First-principles data

GW (G0W0@PBE) predicts that GaAl3P2As2 (P-4m2, no. 115) has a calculated energy band gap of 2.07 eV.

HSEsol predicts that MgO has a calculated energy band gap of 6.41 eV. When it is measured, the band gap is 7.8 eV.

PBE predicts that cubic AlP has a calculated energy band gap of 1.67 eV. Measurements on AlP (F-43m) find a band gap of 2.45 eV (300 K, indirect).

HSE06 predicts that antifluorite Li2O (+2% (001) biaxial strain) has a calculated energy band gap of 6.49 eV. As measured, unstrained Li2O (Fm-3m) has an optical gap of 6.6 eV (optical absorption).